DFT results

* Hf2TiO6 (P42/mnm): DFT-HSE06 calculated band gap 4.31 eV
* LaGaTe2 (P21/m): an optimally tuned hybrid with spin-orbit coupling calculated band gap 1.44 eV
* Co2Li4Si3O10 (C2/c): r2SCAN+U calculated band gap 3.83 eV
* scandium oxysulphide (P6_3/mmc): DFT-HSE06 calculated band gap 3.19 eV
* Al2HgS4 (I-4): DFT-HSE06 calculated band gap 3.13 eV
* CoSrOS (P6_3mc): DFT-HSE06 calculated band gap 3.43 eV
* tellurium pentoxide (P2_1): DFT-HSE06 calculated band gap 3.25 eV
* ordered Hf0.8Zr0.2C (I4/m): DFT-r2SCAN calculated band gap 0.00 eV
* MnMo16W15 (F-43m): DFT-r2SCAN calculated band gap 0.00 eV
* PbI2 (P-3m1): HSE06+D3 calculated band gap 2.80 eV [experiment: band gap 2.55 eV]
* Ag2BaSiS4 (I222): an optimally tuned hybrid with spin-orbit coupling calculated band gap 2.48 eV [experiment: Ag2BaSiS4 (I-42m): band gap 2.2 eV (powder, diffuse reflectance)]
* SnAl2O4 (Ama2): HSEsol calculated band gap 4.60 eV
* Y(SeO3)F (P21/c): DFT-HSE06 calculated band gap 5.91 eV
* Cu3Ni9Ta4 (Pmm2): DFT-r2SCAN calculated band gap 0.00 eV
* SnSr4O6 (R-3c): DFT-HSE06 calculated band gap 4.69 eV
* Mn2ErO5 (Pbam): DFT-HSE06 (remark: 4f levels left out) calculated band gap 3.02 eV
* anatase TiO2 (I41/amd): DFT-HSE06 calculated band gap 3.64 eV [experiment: band gap 3.2 eV (anatase)]
* MoSc6O12 (R-3): an optimally tuned hybrid with spin-orbit coupling calculated band gap 4.43 eV
* aluminium orthophosphate (P2_1): DFT-HSE06 calculated band gap 7.54 eV [experiment: AlPO4 (phase not stated): optical gap 8.1 eV]
* Ca9Si5 (P6_3/m): DFT-r2SCAN calculated band gap 0.37 eV
* Sr3SbAs (P2_1/c): DFT-HSE06 calculated band gap 1.13 eV
* La4Ge3Sb (Cmmm): DFT-r2SCAN calculated band gap 0.00 eV
* In3LaS6 (P2_1/m): DD-RSH-CAM with spin-orbit coupling calculated band gap 2.10 eV
* Ca2CrTaO6 (P21/c): r2SCAN+U calculated band gap 2.83 eV
* ordered BeGeAs1.5P0.5 (C2): DFT-HSE06 calculated band gap 1.33 eV
* NbTlOI4 (C2): DFT-HSE06 calculated band gap 0.99 eV
* MnZnGeO4 (Pnma): r2SCANh calculated band gap 2.31 eV
* InZn2SbO6 (R3): an optimally tuned hybrid with spin-orbit coupling calculated band gap 3.64 eV
* cuprite (red copper oxide), nonmagnetic calculation: r2SCAN+U calculated band gap 0.79 eV [experiment: Cu2O (Pn-3m): band gap 2.17 eV]
* AlCdSbSe (R3m): DFT-HSE06 calculated band gap 1.27 eV
* CoNdH6 (R-3m): DFT-HSE06 (remark: 4f levels left out) calculated band gap 2.70 eV
* chalcopyrite cadmium silicon diphosphide: DFT-HSE06 calculated band gap 2.02 eV [experiment: band gap 2.2 eV]